Calculated properties

LuScO3 (R3m) by PBEsol => bulk modulus 167 GPa
Pb2La2ZnW2O12 (R-3) by MACE-MPA-0+D3(BJ) (machine-learned potential) => volume 13.4 Å³ per atom
CuInSbO4 (Imma) by PBEsol (remark: without LO-TO splitting) => highest zone-center phonon frequency 453 cm⁻¹
Cs4Na2SbP (P-6m2) by N12 => lowest optical phonon at the zone centre (negative if imaginary) 15.28 cm⁻¹
TaMo2N3 (R32) by PET-MAD-S 1.6 (machine-learned potential) => shear modulus (Hill average) 117.8 GPa, Young's modulus (Hill average) 303.1 GPa, elastic constant C11 395.3 GPa, elastic constant C12 161.6 GPa, elastic constant C13 138.3 GPa, elastic constant C33 461.5 GPa
Ni6CuAgGa4 (I4/mmm), +3% biaxial strain in the (100) plane by r2SCAN => density of states within about 0.4 eV of the Fermi level 0.491 states/eV per atom, energy relative to the unstrained cell 16.63 meV/atom, mean in-plane stress, positive in tension 6.829 GPa
NiPt (P2/m) by PBEsol => volume 12.9 Å³ per atom
Sr3Ga3Ge2TaO14 (P321), under biaxial strain of +1% in the (0001) plane by HSE06 => mean electron effective mass 0.43 electron masses
Zr2Pd7 (C2/m) by MACE-MPA-0 (machine-learned potential) => formation energy -0.57 eV per atom
Ti4IrNi3 (R-3m) by r2SCAN+rVV10 => density of states within about 0.2 eV of the Fermi level 1.143 states/eV per atom
Sc8Te3Se9 (C2), under biaxial strain of +1.5% in the (010) plane by MACE-MPA-0 (machine-learned potential) => volume 26.5 Å³ per atom
Nb5Ta4Co (P4/mmm), on the lattice of Nb5Mo4Co by r2SCAN => density of states within about 0.2 eV of the Fermi level 1.110 states/eV per atom
Pd2GaPb3 (Fmm2) by PBEsol => formation energy -0.22 eV per atom
Mg2Pt2Ga (Immm) by r2SCAN => volume 17.3 Å³ per atom
AgAuCl4 (C2/m) by rev-vdW-DF2 => volume 25.8 Å³ per atom [experiment: AgAuCl4 (C2/c): volume 24.88 Å³/atom (diffraction)]
K3Rb3H4Cl2 (C2) by HSE06 => formation energy -0.81 eV per atom
SrTaAsO6 (P312) by LMBJ => calculated band gap 4.72 eV
barium zincate (P3121) by DD-RSH-CAM => calculated band gap 5.23 eV
ScYSe3 (P21/m) by PBEsol => bulk modulus 36 GPa
CoNiP (P4/nmm), under biaxial strain of +1.5% in the (100) plane by PBEsol+DMFT => largest lasting moment of a d shell in the paramagnet 0.042 μB, largest instantaneous moment of a d shell 1.388 μB, mass enhancement of the quasiparticles 1.316
perovskite KTO, [110], [001] shear strain component = +1.5% by PET-OMAD-S (machine-learned potential) => energy relative to the unstrained cell 0.822 meV/atom, shear stress 1.388 GPa
Sc2HfZr3Zn6 (I4mm) by r2SCAN => lattice constant a 4.668 Å, lattice constant c 20.08 Å, density 7.093 g/cm³, mean distance to the nearest neighbour 2.855 Å, shortest distance from Zr to its first shell of neighbours 2.859 Å, longest distance from Zr to its first shell of neighbours 2.906 Å
Cu2Cr3SbS8 (R-3m) by r2SCAN => net magnetic moment 0.62 μB per atom
SiI3At (Pmn21), at p = 4 GPa by mTASK => hole mass (harmonic mean over directions) 0.716 m_e
AuGe4P2 (C2/m) by SG4 => density of states within about 0.2 eV of the Fermi level 0.292 states/eV per atom
Sn4S3Te (Cmmm), at p = 6 GPa by r2SCAN => lattice constant a 8.116 Å, lattice constant b 11.55 Å, lattice constant c 4.108 Å, density 6.025 g/cm³, mean distance to the nearest neighbour 2.836 Å, shortest distance from Te to its first shell of neighbours 2.987 Å
trirutile cobalt tantalate by r2SCAN => net magnetic moment 0.33 μB per atom
ErAgS2 (I41md) by r2SCAN => net magnetic moment 0.74 μB per atom
Cs2InBiI6 (Fm-3m), under biaxial strain of -1.5% in the (111) plane by HSE06 => calculated band gap 0.86 eV
RuNi6Ag3 (P3m1) by r2SCAN => volume 13.0 Å³ per atom
Sc2AuAl4Ge2 (I4/mmm) by r2SCAN => density 5.471 g/cm³, mean distance to the nearest neighbour 2.617 Å, lattice constant a 4.114 Å, lattice constant c 19.37 Å, mean distance from the Au site to its 8 nearest neighbours 2.550 Å
Li2MgCl2Br2 (Cmmm) by PBEsol => calculated band gap 4.93 eV